Simulation summary

crystal; symmetry; system; theory; result
YFeSi; P4/nmm; -; r2SCAN; "largest local moment 2.76 μB; J_s 0.63 T; magnitude of the spin polarisation P at the Fermi energy 20 %; min(E_non-FM) − E_FM 7 meV per magnetic atom"
black dioptase (copper metasilicate); -; -; r²SCAN+U+rVV10; "ρ_calc 2.99 g/cm^3; energy relative to competing phases 62 meV atom⁻¹"
Pd3In2P; Cmcm; interstitial H; r2SCAN; "binding energy of a single interstitial H atom -0.73 eV; change in cell volume induced by one extra hydrogen atom 3.9 Å^3; ΔM_tot of the cell on adding one H atom 0.00 μB"
HfNi3; Pmmn; (001)-oriented surface, NSP calculation; r²SCAN+rVV10; surface energy σ 2.58 J m⁻²
Fe3Ni6Ga; P2_1/m; (100)-oriented surface; r2SCAN; WF 4.33 eV
B2C18O4F12; C2/c; -; r2SCAN; formation energy per atom -0.87 eV atom⁻¹
La3NS3; Pnma; (102) surface; r²SCAN+D4; surface energy σ 0.73 J m⁻²
Ca2Pd5Au12; R-3m; (10-11)-oriented surface; RPBE; H adsorption energy (RPBE) -0.15 eV
diyttrium carbide electride; R-3m; -; r²SCAN+rVV10; "G 33 GPa; modulus of elasticity in tension 86 GPa"
Sc3ZrO; Cm; -; r²SCAN+rVV10; "ρ_calc 4.23 g/cm^3; energy relative to competing phases 36 meV atom⁻¹; cohesive energy E_c 5.58 eV atom⁻¹; electronic DOS g(E_F) 0.59 per eV per atom"
In2TeS2; I41md; -; r²SCAN+rVV10; "minimum energy separation to the next conduction band for states near the CBM 0.55 eV; m*_e along the lightest axis 0.25 m₀; heaviest principal electron mass 0.25 m₀; energy separation between the CBM and the opposite-spin conduction band edge 0.00 eV; splitting between the lowest and next conduction bands at the conduction band minimum 0.64 eV; closest approach in energy of the top valence band to the next lower band around the VBM 0.00 eV"
SrMn2Sb2; P-3m1; -; r²SCAN+rVV10; "G 27 GPa; modulus of elasticity in tension 69 GPa"
Hf2NbIn; P4/mmm; O interstitial; r2SCAN; "binding energy of a single interstitial O atom 5.13 eV; change in cell volume induced by one extra oxygen atom 3.5 Å^3; ΔM_tot of the cell on adding one O atom 0.00 μB"
Al2Si2O7; C2/m; -; DD-r²SCANH; lowest direct band-to-band transition energy minus band gap in DD-r2SCANH 0.00 eV
Sn16TeS31; R3m; -; r²SCANh; calculated electronic band gap 1.71 eV
Sr2CaF6; Immm; -; HSE06; calculated electronic band gap 9.14 eV
BaSnSb2; P21/m; -; r²SCAN+rVV10; "⟨γ⟩_Wulff 0.53 J m⁻²; Wulff area fraction of the main facet family 21 %; flatness of the Wulff construction 1.161; elongation of the crystal's equilibrium form 1.04; sphericity of the Wulff shape 0.93; formation energy ΔE_f for a 5 nm crystallite -0.518 eV atom⁻¹"
Mg3Rh3Ga; Cmmm; -; LDA; "G 60 GPa; modulus of elasticity in tension 154 GPa"
Zn2InPN4; Pc; -; a hybrid's calculation of manganese's light (HSE06 ΔSCF on r²SCAN+U's structure, scaled to measurement); emission energy E_em of Mn²⁺ 2.058 eV
scandium pyrogermanate; P-1; NSP calculation; r²SCAN+rVV10; "ρ_calc 4.27 g/cm^3; cohesive energy E_c 6.06 eV atom⁻¹"
CuAu-ordered InAlAs2; P-4m2; -; DD-RSH-CAM with spin-orbit coupling; calculated electronic band gap 1.56 eV
AgZnGaSe3; Cm; -; r2SCAN; formation energy per atom -0.62 eV atom⁻¹
Zr3Tc2Tl; P-3m1; -; r2SCAN; formation energy per atom -0.29 eV atom⁻¹
Ca2Cu3AlGe4; P-4m2; -; r2SCAN; volume per atom 17.7 Å³ per atom